Relaxed structures from a DFT study of Be on Mo's site in MoSe2 (P63/mmc)

They can include metastable forms and reference structures, such as a clean host or a free molecule. Learned potentials proposed many of the starting structures, and made any amorphous part.

A periodic cell (BeMo17Se36, charge +1, atomic moments summing to 0.9 μB), relaxed in r2SCAN+rVV10 with forces of up to 0.30 eV/Å left:
54
Lattice="9.916 0 0 4.958 8.5875 0 0 0 13.0926" pbc="T T T"
Se 4.891 1 1.53
Se 8.278 1.001 1.5
Se 3.279 3.801 1.542
Se 6.644 3.861 1.466
Se 9.924 4.007 1.455
Se 5.001 6.705 1.539
Se 8.235 6.814 1.508
Se 11.597 6.772 1.479
Se 1.365 1.132 1.901
Mo 6.623 1.914 3.084
Mo 8.285 4.866 3.096
Mo 11.57 4.876 3.128
Mo 4.983 4.764 3.167
Mo 13.247 7.612 3.159
Mo 9.943 7.686 3.178
Mo 3.334 1.917 3.269
Mo 6.638 7.601 3.281
Be 10.263 1.843 3.921
Se 5.07 0.99 4.841
Se 8.372 0.987 4.768
Se 6.698 3.822 4.765
Se 3.303 3.865 4.839
Se 9.955 3.885 4.797
Se 11.597 6.731 4.834
Se 4.956 6.652 4.869
Se 8.342 6.658 4.869
Se 1.867 0.836 5.107
Se 9.923 1.906 8.145
Se 3.322 1.911 8.157
Se 6.619 1.904 8.153
Se 4.966 4.763 8.157
Se 8.268 4.764 8.152
Se 11.578 4.769 8.152
Se 6.616 7.619 8.155
Se 9.925 7.632 8.154
Se 13.23 7.628 8.151
Mo 1.665 0.954 9.801
Mo 4.971 0.957 9.814
Mo 8.278 0.954 9.808
Mo 3.315 3.817 9.818
Mo 6.624 3.813 9.816
Mo 9.927 3.817 9.807
Mo 4.969 6.678 9.814
Mo 8.274 6.677 9.812
Mo 11.58 6.68 9.813
Se 3.306 1.9 11.466
Se 6.623 1.898 11.468
Se 9.928 1.903 11.458
Se 4.964 4.764 11.464
Se 8.276 4.767 11.464
Se 11.568 4.768 11.465
Se 6.617 7.636 11.461
Se 9.921 7.632 11.461
Se 13.23 7.632 11.464

A periodic cell (BeMo17Se36, charge +1, atomic moments summing to 0.9 μB), relaxed in r2SCAN+rVV10 with forces of up to 0.17 eV/Å left:
54
Lattice="9.916 0 0 4.958 8.5875 0 0 0 13.0926" pbc="T T T"
Se 8.077 0.832 1.379
Se 4.982 6.627 1.628
Se 8.305 6.671 1.632
Se 1.681 0.88 1.662
Se 4.917 0.951 1.658
Se 6.638 3.848 1.667
Se 11.529 6.62 1.664
Se 3.235 3.784 1.761
Se 9.884 3.808 1.774
Be 9.705 1.684 2.495
Mo 6.614 1.919 3.244
Mo 13.234 7.603 3.225
Mo 4.963 4.75 3.334
Mo 6.657 7.539 3.312
Mo 9.925 7.645 3.335
Mo 3.346 1.852 3.403
Mo 11.544 4.822 3.433
Mo 8.243 4.893 3.398
Se 8.629 1.154 4.563
Se 1.697 0.939 4.945
Se 5.074 0.968 4.974
Se 3.307 3.812 5.026
Se 6.651 3.787 4.982
Se 4.954 6.705 4.953
Se 11.639 6.793 4.986
Se 9.896 3.999 5.077
Se 8.271 6.758 5.068
Se 3.302 1.899 8.136
Se 6.618 1.899 8.139
Se 9.915 1.902 8.143
Se 4.958 4.768 8.137
Se 8.268 4.768 8.138
Se 11.563 4.768 8.135
Se 6.61 7.637 8.141
Se 9.919 7.634 8.142
Se 13.224 7.638 8.138
Mo 1.655 0.956 9.799
Mo 4.963 0.958 9.79
Mo 8.27 0.955 9.802
Mo 3.308 3.815 9.786
Mo 6.615 3.818 9.784
Mo 9.921 3.819 9.793
Mo 4.964 6.68 9.789
Mo 8.267 6.68 9.789
Mo 11.574 6.679 9.789
Se 6.606 1.914 11.446
Se 4.956 4.765 11.445
Se 8.262 4.769 11.448
Se 11.571 4.768 11.449
Se 9.918 7.63 11.448
Se 13.224 7.621 11.445
Se 3.307 1.909 11.451
Se 9.917 1.909 11.459
Se 6.612 7.627 11.451

A periodic cell (BeMo17Se36, charge -1, atomic moments summing to 2.6 μB), relaxed in r2SCAN+rVV10 with forces of up to 0.19 eV/Å left:
54
Lattice="9.916 0 0 4.958 8.5875 0 0 0 13.0926" pbc="T T T"
Se 8.143 0.916 1.52
Se 9.868 3.956 1.497
Se 4.859 0.952 1.621
Se 6.567 3.833 1.603
Se 11.528 6.703 1.589
Se 8.205 6.771 1.625
Se 3.262 3.775 1.672
Se 4.967 6.695 1.67
Se 1.449 1.044 1.877
Be 9.548 2.144 2.789
Mo 6.537 1.892 3.233
Mo 8.228 4.835 3.224
Mo 4.927 4.76 3.295
Mo 11.546 4.831 3.261
Mo 9.898 7.64 3.292
Mo 13.162 7.582 3.266
Mo 3.32 1.877 3.385
Mo 6.621 7.597 3.388
Se 8.417 1.008 4.735
Se 9.908 3.666 4.724
Se 6.629 3.802 4.897
Se 5.022 0.94 4.982
Se 3.256 3.835 4.958
Se 8.301 6.624 4.977
Se 4.914 6.669 4.968
Se 11.546 6.685 4.953
Se 1.767 0.864 5.093
Se 3.303 1.903 8.143
Se 6.615 1.902 8.147
Se 4.957 4.766 8.146
Se 8.267 4.762 8.148
Se 11.561 4.764 8.147
Se 6.609 7.63 8.143
Se 9.916 7.63 8.149
Se 13.219 7.636 8.146
Se 9.913 1.907 8.15
Mo 1.657 0.954 9.803
Mo 4.961 0.957 9.805
Mo 8.268 0.956 9.812
Mo 3.308 3.816 9.803
Mo 6.614 3.816 9.804
Mo 9.919 3.818 9.815
Mo 4.961 6.68 9.804
Mo 8.264 6.678 9.804
Mo 11.574 6.679 9.806
Se 3.302 1.903 11.465
Se 6.608 1.905 11.469
Se 9.919 1.902 11.471
Se 4.955 4.767 11.463
Se 8.257 4.769 11.468
Se 11.572 4.768 11.467
Se 6.608 7.631 11.464
Se 9.914 7.63 11.463
Se 13.221 7.628 11.466

A periodic cell (BeMo17Se36, charge -1, atomic moments summing to 2.6 μB), relaxed in r2SCAN+rVV10 with forces of up to 0.20 eV/Å left:
54
Lattice="9.916 0 0 4.958 8.5875 0 0 0 13.0926" pbc="T T T"
Se 1.748 0.876 1.454
Se 8.211 0.923 1.583
Se 4.965 0.956 1.595
Se 8.294 6.625 1.617
Se 4.92 6.673 1.612
Se 11.508 6.655 1.625
Se 3.235 3.847 1.662
Se 6.62 3.838 1.681
Se 9.887 3.693 1.817
Be 10.028 1.615 2.743
Mo 3.326 1.897 3.236
Mo 6.635 7.607 3.211
Mo 6.529 1.908 3.3
Mo 4.923 4.779 3.295
Mo 13.147 7.615 3.259
Mo 9.892 7.656 3.293
Mo 8.232 4.835 3.381
Mo 11.527 4.847 3.374
Se 1.435 1.083 4.662
Se 8.296 1.052 4.822
Se 3.266 3.802 4.946
Se 4.941 6.731 4.899
Se 4.901 0.974 4.954
Se 6.57 3.827 4.972
Se 8.208 6.78 4.971
Se 11.557 6.771 4.987
Se 9.883 3.987 5.075
Se 6.62 1.902 8.148
Se 8.269 4.77 8.149
Se 11.573 4.769 8.148
Se 3.305 1.903 8.151
Se 9.923 1.904 8.153
Se 4.962 4.771 8.151
Se 6.613 7.637 8.153
Se 9.92 7.633 8.154
Se 13.229 7.637 8.15
Mo 1.661 0.955 9.818
Mo 4.968 0.958 9.809
Mo 8.272 0.955 9.813
Mo 3.312 3.818 9.808
Mo 6.62 3.816 9.808
Mo 9.924 3.819 9.808
Mo 4.965 6.681 9.81
Mo 8.27 6.678 9.81
Mo 11.58 6.68 9.809
Se 3.314 1.91 11.469
Se 6.617 1.908 11.47
Se 9.92 1.909 11.473
Se 4.963 4.766 11.467
Se 8.27 4.764 11.469
Se 11.572 4.767 11.469
Se 6.616 7.625 11.469
Se 9.923 7.63 11.466
Se 13.225 7.63 11.472

A periodic cell (BeMo17Se36, charge -2, atomic moments summing to 1.7 μB), relaxed in r2SCAN+rVV10 with forces of up to 0.20 eV/Å left:
54
Lattice="9.916 0 0 4.958 8.5875 0 0 0 13.0926" pbc="T T T"
Se 1.749 0.909 1.503
Se 5.069 0.977 1.543
Se 3.283 3.833 1.536
Se 9.901 3.949 1.533
Se 8.311 6.711 1.496
Se 11.62 6.8 1.544
Se 6.622 3.816 1.58
Se 4.937 6.727 1.58
Se 8.614 1.185 1.969
Mo 3.367 1.871 3.141
Mo 4.945 4.788 3.207
Mo 8.215 4.88 3.199
Mo 11.544 4.879 3.15
Mo 6.673 7.574 3.178
Mo 9.926 7.66 3.209
Mo 6.575 1.95 3.304
Mo 13.211 7.621 3.303
Be 9.655 1.802 3.918
Se 1.624 0.956 4.769
Se 3.239 3.803 4.787
Se 9.882 3.839 4.8
Se 4.912 0.967 4.899
Se 6.599 3.883 4.887
Se 4.996 6.684 4.878
Se 8.281 6.722 4.896
Se 11.534 6.67 4.901
Se 8.102 0.883 5.124
Se 3.305 1.911 8.115
Se 6.609 1.916 8.116
Se 9.922 1.913 8.113
Se 4.956 4.772 8.118
Se 8.268 4.774 8.115
Se 11.568 4.771 8.114
Se 6.613 7.635 8.117
Se 9.915 7.638 8.119
Se 13.226 7.632 8.114
Mo 1.661 0.96 9.779
Mo 4.962 0.965 9.779
Mo 8.272 0.961 9.768
Mo 3.309 3.821 9.779
Mo 6.617 3.826 9.778
Mo 9.922 3.825 9.779
Mo 4.965 6.684 9.779
Mo 8.268 6.684 9.781
Mo 11.577 6.684 9.776
Se 3.305 1.908 11.447
Se 6.619 1.909 11.435
Se 9.917 1.907 11.437
Se 4.958 4.772 11.442
Se 8.267 4.77 11.441
Se 11.568 4.773 11.443
Se 6.611 7.638 11.445
Se 9.922 7.637 11.437
Se 13.224 7.641 11.435

A periodic cell (BeMo17Se36, charge -2, atomic moments summing to 1.8 μB), relaxed in r2SCAN+rVV10 with forces of up to 0.33 eV/Å left:
54
Lattice="9.916 0 0 4.958 8.5875 0 0 0 13.0926" pbc="T T T"
Se 8.019 0.845 1.421
Se 4.794 0.927 1.564
Se 3.224 3.799 1.632
Se 6.581 3.821 1.61
Se 11.435 6.591 1.567
Se 4.917 6.687 1.61
Se 8.202 6.676 1.603
Se 1.452 0.99 1.792
Se 9.819 3.674 1.786
Mo 6.459 1.827 3.168
Mo 13.066 7.581 3.166
Mo 3.292 1.913 3.315
Mo 4.898 4.759 3.257
Mo 8.216 4.834 3.3
Mo 11.548 4.792 3.315
Mo 6.61 7.603 3.3
Mo 9.85 7.625 3.264
Be 10.254 2.14 3.61
Se 8.35 1.034 4.626
Se 4.94 0.934 4.949
Se 6.572 3.76 4.871
Se 4.872 6.708 4.874
Se 11.529 6.723 4.936
Se 1.655 0.921 5.025
Se 3.28 3.829 4.953
Se 9.866 3.877 5.022
Se 8.229 6.686 4.963
Se 3.306 1.908 8.159
Se 6.616 1.902 8.152
Se 9.911 1.907 8.156
Se 4.958 4.77 8.156
Se 8.261 4.768 8.159
Se 11.57 4.769 8.158
Se 6.606 7.629 8.16
Se 9.914 7.632 8.163
Se 13.221 7.64 8.153
Mo 1.653 0.955 9.815
Mo 4.96 0.958 9.819
Mo 8.264 0.954 9.823
Mo 3.307 3.817 9.82
Mo 6.612 3.815 9.816
Mo 9.917 3.818 9.816
Mo 4.958 6.681 9.818
Mo 8.261 6.678 9.82
Mo 11.574 6.678 9.818
Se 3.298 1.905 11.479
Se 6.609 1.907 11.48
Se 9.917 1.907 11.48
Se 4.959 4.768 11.479
Se 8.263 4.765 11.481
Se 11.566 4.764 11.48
Se 6.607 7.636 11.482
Se 9.916 7.63 11.476
Se 13.222 7.629 11.48

A periodic cell (BeMo17Se36, charge -2), relaxed in r2SCAN+rVV10 with forces of up to 0.19 eV/Å left:
54
Lattice="9.916 0 0 4.958 8.5875 0 0 0 13.0926" pbc="T T T"
Se 1.738 0.909 1.535
Se 5.117 0.984 1.533
Se 3.241 3.811 1.523
Se 9.901 3.948 1.538
Se 8.281 6.719 1.505
Se 11.64 6.845 1.515
Se 6.595 3.832 1.561
Se 4.942 6.703 1.567
Se 8.678 1.208 1.937
Mo 3.374 1.821 3.116
Mo 11.496 4.928 3.117
Mo 4.905 4.77 3.19
Mo 8.193 4.85 3.196
Mo 6.628 7.557 3.207
Mo 9.948 7.674 3.193
Mo 6.615 1.981 3.282
Mo 13.243 7.626 3.287
Be 9.691 1.793 3.925
Se 3.18 3.776 4.743
Se 1.651 0.932 4.799
Se 9.886 3.849 4.789
Se 4.947 0.975 4.879
Se 6.568 3.893 4.881
Se 4.973 6.646 4.886
Se 8.286 6.709 4.872
Se 11.546 6.698 4.895
Se 8.14 0.896 5.118
Se 3.306 1.911 8.125
Se 6.61 1.915 8.124
Se 9.921 1.914 8.12
Se 4.953 4.769 8.128
Se 8.264 4.773 8.124
Se 11.57 4.772 8.126
Se 6.612 7.635 8.125
Se 9.917 7.637 8.127
Se 13.227 7.633 8.122
Mo 1.66 0.96 9.785
Mo 4.963 0.963 9.788
Mo 8.272 0.963 9.778
Mo 3.308 3.819 9.793
Mo 6.615 3.824 9.788
Mo 9.921 3.826 9.788
Mo 4.963 6.683 9.788
Mo 8.268 6.685 9.789
Mo 11.576 6.687 9.787
Se 6.619 1.909 11.446
Se 9.917 1.91 11.447
Se 8.266 4.771 11.449
Se 9.92 7.638 11.446
Se 13.225 7.642 11.444
Se 3.304 1.904 11.457
Se 4.956 4.771 11.452
Se 11.565 4.775 11.454
Se 6.611 7.639 11.45

A periodic cell (BeMo17Se36, charge -3, atomic moments summing to 0.9 μB), relaxed in r2SCAN+rVV10 with forces of up to 0.19 eV/Å left:
54
Lattice="9.916 0 0 4.958 8.5875 0 0 0 13.0926" pbc="T T T"
Se 8.165 0.863 1.398
Se 4.941 0.935 1.536
Se 11.569 6.62 1.544
Se 8.33 6.681 1.544
Se 3.342 3.807 1.615
Se 6.688 3.836 1.578
Se 5.045 6.687 1.582
Se 1.605 0.966 1.734
Se 9.931 3.709 1.745
Mo 6.596 1.881 3.148
Mo 13.218 7.582 3.145
Mo 5.018 4.77 3.236
Mo 9.95 7.62 3.233
Mo 3.409 1.899 3.277
Mo 11.635 4.806 3.28
Mo 8.292 4.864 3.267
Mo 6.741 7.561 3.266
Be 10.535 2.22 3.453
Se 8.538 1.075 4.528
Se 5.068 0.946 4.901
Se 3.379 3.822 4.913
Se 6.683 3.775 4.859
Se 4.988 6.715 4.857
Se 11.645 6.728 4.9
Se 1.772 0.902 4.958
Se 9.959 3.9 4.967
Se 8.351 6.697 4.962
Se 3.303 1.907 8.133
Se 6.61 1.901 8.134
Se 9.907 1.906 8.132
Se 4.953 4.771 8.136
Se 8.258 4.768 8.131
Se 11.564 4.769 8.13
Se 6.601 7.633 8.131
Se 9.916 7.636 8.142
Se 13.215 7.638 8.131
Mo 1.654 0.955 9.793
Mo 4.961 0.962 9.804
Mo 8.26 0.954 9.804
Mo 3.3 3.818 9.8
Mo 6.612 3.813 9.795
Mo 9.916 3.823 9.795
Mo 4.954 6.687 9.797
Mo 8.257 6.682 9.794
Mo 11.575 6.676 9.801
Se 3.293 1.904 11.465
Se 6.614 1.902 11.476
Se 9.913 1.906 11.461
Se 4.953 4.768 11.459
Se 8.258 4.769 11.459
Se 11.561 4.763 11.466
Se 6.606 7.638 11.462
Se 9.911 7.627 11.46
Se 13.216 7.637 11.475

A periodic cell (BeMo17Se36, charge -3, atomic moments summing to 0.9 μB), relaxed in r2SCAN+rVV10 with forces of up to 0.16 eV/Å left:
54
Lattice="9.916 0 0 4.958 8.5875 0 0 0 13.0926" pbc="T T T"
Se 8.094 0.869 1.469
Se 4.858 0.932 1.622
Se 6.524 3.847 1.601
Se 9.863 3.87 1.587
Se 8.209 6.709 1.64
Se 11.488 6.665 1.557
Se 3.22 3.755 1.703
Se 4.956 6.703 1.687
Se 1.453 1.007 1.909
Be 9.438 2.029 2.797
Mo 6.515 1.917 3.219
Mo 13.089 7.544 3.246
Mo 4.892 4.76 3.304
Mo 8.186 4.782 3.257
Mo 11.513 4.872 3.297
Mo 9.899 7.603 3.301
Mo 3.327 1.85 3.391
Mo 6.653 7.565 3.394
Se 8.436 1.02 4.663
Se 9.9 3.716 4.813
Se 6.574 3.795 4.917
Se 4.888 6.683 4.947
Se 5.025 0.927 4.984
Se 3.23 3.817 4.963
Se 8.299 6.593 4.986
Se 11.535 6.702 5.011
Se 1.754 0.84 5.106
Se 3.308 1.908 8.141
Se 9.919 1.913 8.148
Se 4.961 4.773 8.145
Se 8.268 4.764 8.148
Se 11.565 4.77 8.146
Se 6.614 7.633 8.142
Se 6.619 1.909 8.151
Se 9.921 7.637 8.151
Se 13.224 7.642 8.15
Mo 1.663 0.956 9.805
Mo 4.966 0.963 9.814
Mo 8.271 0.963 9.82
Mo 3.309 3.821 9.813
Mo 6.615 3.821 9.813
Mo 9.922 3.825 9.819
Mo 4.966 6.684 9.813
Mo 8.269 6.681 9.81
Mo 11.578 6.68 9.814
Se 3.303 1.906 11.476
Se 6.615 1.91 11.483
Se 9.926 1.908 11.48
Se 4.957 4.772 11.477
Se 8.263 4.772 11.481
Se 11.573 4.77 11.48
Se 6.615 7.639 11.475
Se 9.919 7.633 11.474
Se 13.226 7.636 11.477

A periodic cell (BeMo17Se36, charge -4), relaxed in r2SCAN+rVV10 with forces of up to 0.18 eV/Å left:
54
Lattice="9.916 0 0 4.958 8.5875 0 0 0 13.0926" pbc="T T T"
Se 8.09 0.839 1.421
Se 4.863 0.901 1.548
Se 3.246 3.765 1.644
Se 6.598 3.805 1.6
Se 4.959 6.638 1.61
Se 11.497 6.607 1.558
Se 8.242 6.657 1.589
Se 1.501 0.937 1.766
Se 9.847 3.683 1.767
Mo 6.501 1.851 3.172
Mo 13.144 7.535 3.182
Mo 3.326 1.84 3.301
Mo 4.926 4.725 3.261
Mo 8.213 4.816 3.286
Mo 11.535 4.797 3.302
Mo 6.636 7.538 3.295
Mo 9.881 7.598 3.259
Be 10.47 2.217 3.476
Se 8.466 1.054 4.543
Se 4.991 0.914 4.941
Se 6.593 3.745 4.878
Se 3.277 3.782 4.935
Se 4.903 6.657 4.89
Se 11.566 6.708 4.937
Se 1.675 0.874 4.98
Se 9.879 3.854 4.987
Se 8.263 6.663 4.966
Se 3.306 1.911 8.149
Se 6.615 1.896 8.143
Se 9.912 1.909 8.148
Se 4.958 4.77 8.148
Se 8.257 4.769 8.147
Se 11.562 4.77 8.14
Se 6.603 7.633 8.145
Se 13.214 7.64 8.143
Se 9.919 7.632 8.156
Mo 1.659 0.95 9.808
Mo 4.97 0.96 9.82
Mo 8.259 0.956 9.822
Mo 3.299 3.828 9.815
Mo 6.612 3.803 9.812
Mo 9.918 3.829 9.814
Mo 4.955 6.689 9.813
Mo 8.256 6.684 9.812
Mo 11.577 6.67 9.82
Se 3.298 1.908 11.478
Se 6.617 1.899 11.503
Se 9.918 1.908 11.477
Se 4.957 4.77 11.477
Se 8.255 4.77 11.478
Se 11.563 4.765 11.489
Se 6.606 7.64 11.483
Se 9.915 7.628 11.481
Se 13.217 7.641 11.496

A periodic cell (BeMo17Se36, charge -4), relaxed in r2SCAN+rVV10 with forces of up to 0.12 eV/Å left:
54
Lattice="9.916 0 0 4.958 8.5875 0 0 0 13.0926" pbc="T T T"
Se 4.975 0.939 1.547
Se 3.262 3.791 1.647
Se 6.612 3.816 1.62
Se 9.902 3.859 1.628
Se 4.964 6.661 1.626
Se 8.272 6.702 1.606
Se 11.567 6.714 1.575
Se 1.629 0.976 1.681
Se 8.31 0.996 1.694
Be 9.917 1.048 3.297
Mo 3.406 1.838 3.277
Mo 6.51 1.892 3.272
Mo 4.946 4.755 3.27
Mo 8.255 4.824 3.258
Mo 11.531 4.859 3.262
Mo 6.645 7.591 3.28
Mo 13.18 7.566 3.281
Mo 9.927 7.654 3.271
Se 1.651 0.958 4.893
Se 8.296 0.979 4.88
Se 3.258 3.796 4.892
Se 6.621 3.82 4.907
Se 9.9 3.809 4.859
Se 4.963 6.65 4.934
Se 8.279 6.684 4.934
Se 4.979 0.935 5
Se 11.558 6.696 4.968
Se 8.265 4.77 8.144
Se 11.559 4.769 8.146
Se 6.605 7.63 8.149
Se 13.22 7.641 8.147
Se 3.303 1.909 8.152
Se 6.613 1.905 8.152
Se 9.917 1.916 8.157
Se 4.954 4.774 8.151
Se 9.917 7.636 8.158
Mo 1.662 0.952 9.818
Mo 4.96 0.966 9.822
Mo 8.266 0.958 9.819
Mo 3.304 3.821 9.82
Mo 6.614 3.82 9.818
Mo 9.913 3.834 9.824
Mo 4.956 6.684 9.82
Mo 8.26 6.677 9.82
Mo 11.577 6.678 9.82
Se 3.3 1.908 11.491
Se 6.615 1.907 11.491
Se 9.919 1.911 11.484
Se 4.957 4.771 11.489
Se 8.257 4.771 11.495
Se 11.562 4.77 11.495
Se 6.606 7.634 11.488
Se 9.917 7.632 11.482
Se 13.22 7.64 11.489

A periodic cell (BeMo17Se36, charge -4), relaxed in r2SCAN+rVV10 with forces of up to 0.15 eV/Å left:
54
Lattice="9.916 0 0 4.958 8.5875 0 0 0 13.0926" pbc="T T T"
Se 1.719 0.945 1.514
Se 5.054 0.976 1.515
Se 3.289 3.83 1.544
Se 9.925 3.939 1.502
Se 8.304 6.735 1.517
Se 11.612 6.798 1.519
Se 6.619 3.819 1.573
Se 4.94 6.719 1.581
Se 8.568 1.15 1.941
Mo 3.39 1.875 3.157
Mo 4.951 4.79 3.201
Mo 8.255 4.867 3.166
Mo 11.558 4.897 3.153
Mo 6.658 7.6 3.177
Mo 9.936 7.672 3.209
Mo 6.543 1.933 3.293
Mo 13.188 7.593 3.299
Be 9.637 1.78 3.856
Se 1.608 0.979 4.752
Se 3.258 3.816 4.797
Se 9.903 3.805 4.755
Se 4.917 0.969 4.926
Se 6.626 3.888 4.86
Se 4.999 6.682 4.876
Se 8.277 6.712 4.863
Se 11.534 6.673 4.923
Se 8.108 0.883 5.1
Se 3.303 1.909 8.117
Se 6.612 1.912 8.12
Se 9.924 1.915 8.121
Se 4.958 4.772 8.118
Se 8.269 4.777 8.124
Se 11.57 4.769 8.122
Se 6.609 7.633 8.115
Se 9.917 7.641 8.124
Se 13.227 7.634 8.113
Mo 1.664 0.951 9.788
Mo 4.956 0.97 9.787
Mo 8.273 0.956 9.776
Mo 3.314 3.817 9.787
Mo 6.616 3.824 9.785
Mo 9.924 3.831 9.794
Mo 4.964 6.684 9.787
Mo 8.26 6.691 9.79
Mo 11.581 6.683 9.785
Se 6.621 1.908 11.449
Se 13.224 7.643 11.45
Se 3.303 1.905 11.467
Se 9.919 1.908 11.451
Se 4.966 4.773 11.462
Se 8.261 4.777 11.458
Se 11.571 4.775 11.46
Se 6.609 7.639 11.465
Se 9.922 7.64 11.452

A periodic cell (BeMo17Se36, charge -2, atomic moments summing to 1.7 μB), relaxed in r2SCAN+rVV10 with forces of up to 0.14 eV/Å left:
54
Lattice="9.916 0 0 4.958 8.5875 0 0 0 13.0926" pbc="T T T"
Se 8.211 0.917 1.515
Se 9.909 3.909 1.526
Se 4.937 0.936 1.62
Se 6.584 3.83 1.594
Se 8.263 6.734 1.629
Se 11.574 6.684 1.589
Se 3.29 3.755 1.693
Se 5.018 6.702 1.687
Se 1.524 1.029 1.91
Be 9.532 2.151 2.888
Mo 6.59 1.915 3.234
Mo 8.234 4.793 3.231
Mo 4.968 4.754 3.301
Mo 11.575 4.841 3.275
Mo 9.953 7.62 3.298
Mo 13.194 7.583 3.261
Mo 3.395 1.833 3.391
Mo 6.713 7.587 3.395
Se 8.468 1.004 4.729
Se 9.956 3.674 4.76
Se 6.65 3.798 4.918
Se 5.091 0.924 4.99
Se 3.288 3.812 4.954
Se 8.359 6.588 4.982
Se 4.962 6.677 4.956
Se 11.6 6.683 4.966
Se 1.844 0.843 5.121
Se 3.315 1.904 8.165
Se 6.624 1.903 8.168
Se 9.922 1.906 8.167
Se 4.963 4.766 8.167
Se 8.274 4.76 8.168
Se 11.57 4.764 8.165
Se 6.617 7.626 8.165
Se 9.925 7.631 8.17
Se 13.228 7.635 8.165
Mo 1.665 0.951 9.822
Mo 4.969 0.956 9.829
Mo 8.275 0.954 9.833
Mo 3.313 3.813 9.828
Mo 6.619 3.815 9.827
Mo 9.926 3.816 9.834
Mo 4.967 6.678 9.828
Mo 8.271 6.676 9.826
Mo 11.581 6.676 9.828
Se 3.307 1.899 11.492
Se 6.618 1.905 11.491
Se 9.929 1.901 11.492
Se 4.961 4.767 11.488
Se 8.266 4.768 11.489
Se 11.579 4.766 11.489
Se 6.617 7.633 11.489
Se 9.923 7.627 11.485
Se 13.23 7.628 11.489

A periodic cell (BeMo17Se36, charge -1, atomic moments summing to 2.6 μB), relaxed in r2SCAN+rVV10 with forces of up to 0.35 eV/Å left:
54
Lattice="9.916 0 0 4.958 8.5875 0 0 0 13.0926" pbc="T T T"
Se 8.199 0.907 1.52
Se 9.917 3.921 1.526
Se 4.904 0.938 1.634
Se 6.619 3.819 1.615
Se 11.575 6.686 1.597
Se 8.251 6.754 1.638
Se 3.306 3.76 1.687
Se 5.016 6.685 1.679
Se 1.492 1.037 1.896
Be 9.542 2.142 2.885
Mo 6.592 1.872 3.236
Mo 8.286 4.82 3.24
Mo 4.978 4.749 3.304
Mo 11.591 4.825 3.274
Mo 9.947 7.627 3.303
Mo 13.206 7.575 3.267
Mo 3.365 1.857 3.399
Mo 6.675 7.595 3.401
Se 8.473 0.995 4.736
Se 9.96 3.68 4.763
Se 6.676 3.783 4.905
Se 5.076 0.927 4.988
Se 3.307 3.818 4.968
Se 8.348 6.612 4.988
Se 4.961 6.66 4.972
Se 11.6 6.679 4.964
Se 1.823 0.848 5.122
Se 3.313 1.904 8.164
Se 6.623 1.902 8.166
Se 9.921 1.906 8.167
Se 4.966 4.765 8.165
Se 8.274 4.761 8.166
Se 11.569 4.763 8.164
Se 6.617 7.627 8.165
Se 9.923 7.63 8.168
Se 13.228 7.635 8.165
Mo 1.663 0.952 9.821
Mo 4.968 0.956 9.824
Mo 8.275 0.954 9.83
Mo 3.314 3.814 9.823
Mo 6.621 3.815 9.823
Mo 9.925 3.816 9.831
Mo 4.968 6.678 9.824
Mo 8.271 6.677 9.823
Mo 11.581 6.677 9.823
Se 3.308 1.902 11.485
Se 6.616 1.905 11.486
Se 9.927 1.902 11.488
Se 4.963 4.766 11.482
Se 8.266 4.769 11.485
Se 11.579 4.767 11.483
Se 6.616 7.632 11.484
Se 9.923 7.629 11.481
Se 13.229 7.627 11.483

A periodic cell (BeMo17Se36, charge -3, atomic moments summing to 0.9 μB), relaxed in r2SCAN+rVV10 with forces of up to 0.18 eV/Å left:
54
Lattice="9.916 0 0 4.958 8.5875 0 0 0 13.0926" pbc="T T T"
Se 1.738 0.9 1.539
Se 9.907 3.939 1.518
Se 5.07 0.951 1.555
Se 3.27 3.793 1.567
Se 6.611 3.791 1.609
Se 4.934 6.684 1.608
Se 8.291 6.704 1.551
Se 11.621 6.78 1.568
Se 8.594 1.147 1.999
Mo 3.372 1.825 3.179
Mo 4.932 4.752 3.232
Mo 8.234 4.838 3.205
Mo 11.53 4.857 3.175
Mo 6.639 7.57 3.212
Mo 9.932 7.65 3.239
Mo 6.557 1.913 3.33
Mo 13.214 7.581 3.333
Be 9.65 1.762 3.931
Se 1.606 0.938 4.801
Se 3.228 3.773 4.818
Se 9.875 3.787 4.807
Se 4.913 0.941 4.949
Se 6.602 3.853 4.9
Se 4.983 6.64 4.912
Se 11.533 6.643 4.936
Se 8.27 6.687 4.896
Se 8.122 0.867 5.152
Se 3.307 1.91 8.148
Se 6.613 1.916 8.155
Se 9.924 1.915 8.15
Se 4.96 4.772 8.152
Se 8.271 4.773 8.152
Se 11.571 4.771 8.153
Se 6.615 7.636 8.151
Se 9.922 7.639 8.154
Se 13.23 7.63 8.152
Mo 1.662 0.959 9.816
Mo 4.961 0.965 9.816
Mo 8.274 0.957 9.807
Mo 3.313 3.816 9.814
Mo 6.618 3.824 9.816
Mo 9.922 3.825 9.82
Mo 4.964 6.684 9.816
Mo 8.268 6.684 9.815
Mo 11.58 6.686 9.816
Se 3.308 1.907 11.484
Se 6.624 1.908 11.478
Se 9.92 1.91 11.48
Se 4.961 4.773 11.481
Se 8.267 4.774 11.478
Se 11.574 4.773 11.48
Se 6.614 7.637 11.48
Se 9.922 7.638 11.475
Se 13.228 7.644 11.48
